Calculated properties

## Co3Pt2Ni3 (space group P4mm)
rSCAN results
N(E) within ~0.2 eV of E_F: 0.925 states/eV per atom
spin polarisation of the electronic states near the Fermi level: -69.03 %
largest atomic spin magnetic moment: 2.022 Bohr magnetons

## Cs (space group Fm-3m)
DFT-r2SCAN results
N(E) within ~0.2 eV of E_F: 1.159 states/eV per atom
mean Fermi speed: 6.188 10⁵ m/s
total energy with respect to the body-centered cubic phase: 3.26 meV/atom

## ordered CoGa0.5Al0.5 (space group P4/mmm), (110) plane strained biaxially by -1%
PBE+SOC results
N(E) within ~0.2 eV of E_F: 0.522 states/eV per atom
mean Fermi speed: 2.521 10⁵ m/s

## zinc telluride (space group P6_3/mmc)
revTPSS results
N(E) within ~0.2 eV of E_F: 0.268 states/eV per atom
mean Fermi speed: 4.959 10⁵ m/s

## D022 tantalum trialuminide, +2% [110] uniaxial strain
rev-vdW-DF2 results
N(E) within ~0.2 eV of E_F: 0.157 states/eV per atom
mean Fermi speed: 3.377 10⁵ m/s

## WVSe4 (space group P-6m2), constrained to the WMoSe4 lattice
DFT-PBEsol results
N(E) within ~0.2 eV of E_F: 0.258 states/eV per atom
spin polarisation of the electronic states near the Fermi level: -22.54 %
largest atomic spin magnetic moment: 1.038 Bohr magnetons

## iron(III) tantalate (space group Cmmm)
DFT (LDA) results
remark: not the ground state
N(E) within ~0.2 eV of E_F: 0.484 states/eV per atom
spin polarisation of the electronic states near the Fermi level: -35.03 %
largest atomic spin magnetic moment: 3.830 Bohr magnetons
observed: FeTaO4 (P42/mnm): ordered moment 2.96 μB (for Fe, 77 K)

## delta-Ni2Al3
DFT-PBE results
N(E) within ~0.2 eV of E_F: 0.288 states/eV per atom

## Sr2MnFeO6 (space group P4/mmm)
DFT-PBE results
remark: doubtful
N(E) within ~0.2 eV of E_F: 0.214 states/eV per atom
spin polarisation of the electronic states near the Fermi level: 23.81 %

## PtCu3 (space group Pm-3m)
WC results
N(E) within ~0.2 eV of E_F: 0.454 states/eV per atom

## silver (space group Fm-3m)
DFT-r2SCAN results
N(E) within ~0.2 eV of E_F: 0.251 states/eV per atom
mean Fermi speed: 14.92 10⁵ m/s

## LaCrGe3 (space group P63/mmc), -3% biaxial strain in the (0001) plane
r²SCAN+rVV10 results
N(E) within ~0.2 eV of E_F: 0.367 states/eV per atom
spin polarisation of the electronic states near the Fermi level: 40.71 %
largest atomic spin magnetic moment: 2.399 Bohr magnetons
observed: unstrained LaCrGe3 (hexagonal perovskite, P63/mmc): ordered moment 1.4 μB (for Cr, 5 K, neutron powder diffraction)

## ScVGe4 (space group F222), (010) plane strained biaxially by -1%
DFT-PBE results
N(E) within ~0.2 eV of E_F: 0.434 states/eV per atom
E(ε) − E(0): 3.343 meV/atom
half-trace of the in-plane stress tensor (compression negative): -3.064 GPa

## PdCd3 (space group Pm-3m)
revTPSS results
N(E) within ~0.2 eV of E_F: 0.303 states/eV per atom
mean Fermi speed: 12.20 10⁵ m/s

## selenium (space group Pm-3m)
optB86b-vdW results
N(E) within ~0.2 eV of E_F: 0.506 states/eV per atom
mean Fermi speed: 15.72 10⁵ m/s
structural energy difference relative to the P3221 form: 109.0 meV/atom

## Cr2Ir3Cu3 (space group P-4m2), under 15 GPa
DFT-PBEsol results
N(E) within ~0.2 eV of E_F: 0.646 states/eV per atom
spin polarisation of the electronic states near the Fermi level: 61.08 %
largest atomic spin magnetic moment: 2.264 Bohr magnetons

## CoAs (space group P63/mmc)
AM05 results
N(E) within ~0.2 eV of E_F: 0.665 states/eV per atom
mean Fermi speed: 4.595 10⁵ m/s

## Ag4Cu3Al (space group Pmm2)
DFT (LDA) results
N(E) within ~0.2 eV of E_F: 0.285 states/eV per atom

## Cu4Ag2GaSn (space group Amm2), (010) plane strained biaxially by -1%
DFT-PBEsol results
N(E) within ~0.2 eV of E_F: 0.265 states/eV per atom
E(ε) − E(0): 0.516 meV/atom
half-trace of the in-plane stress tensor (compression negative): -0.502 GPa

## AgCu5Sn2 (space group Pm), +2.4% strain along [001], no Poisson relaxation
DFT (LDA) results
N(E) within ~0.2 eV of E_F: 0.259 states/eV per atom
E(ε) − E(0): 3.624 meV/atom
uniaxial stress σ (positive in tension): 3.573 GPa

## InTaO2 (space group R-3m), under 5 GPa
DFT-PBE results
N(E) within ~0.2 eV of E_F: 0.365 states/eV per atom
mean Fermi speed: 6.680 10⁵ m/s

## NaFeH4 (space group Cmmm)
r²SCAN+rVV10 results
N(E) within ~0.2 eV of E_F: 0.418 states/eV per atom
spin polarisation of the electronic states near the Fermi level: -87.19 %
largest atomic spin magnetic moment: 2.073 Bohr magnetons

## CrMoC2 (space group R-3m)
rSCAN results
N(E) within ~0.2 eV of E_F: 0.430 states/eV per atom
mean Fermi speed: 3.788 10⁵ m/s
spin polarisation of the electronic states near the Fermi level: 22.92 %
largest atomic spin magnetic moment: 2.362 Bohr magnetons

## molybdenum mononitride (space group P6_3/mmc), +1.6% biaxial strain parallel to (0001), zero out-of-plane strain
DFT-PBE results
N(E) within ~0.2 eV of E_F: 0.417 states/eV per atom
E(ε) − E(0): 11.90 meV/atom
half-trace of the in-plane stress tensor (compression negative): 11.80 GPa